DFT-PBE predicts that rhombohedral ScBi2TiO6 (R3) (-3% biaxial strain in the (0001) plane) has an out-of-plane strain normal to (0001) of 5.573 %.
DFT-PBE gives cubic ordered LiMg0.5Hg0.5 (Fm-3m) an atomic volume of 18.0 Å³/atom.
PET-OMAD-S (machine-learned potential) predicts that L12 Pd3Au (-1% biaxial strain in the (110) plane) (remark: without LO-TO splitting) has a maximum zone-center phonon frequency (no LO-TO splitting) of 215 cm⁻¹.
DFT-PBEsol gives NiAs-type MoN (P63/mmc) (-1.6% biaxial strain in the (11-20) plane) an atomic volume of 9.6 Å³/atom. Experimentally, unstrained MoN (P63mc) has a volume of 10.01 Å³/atom (diffraction).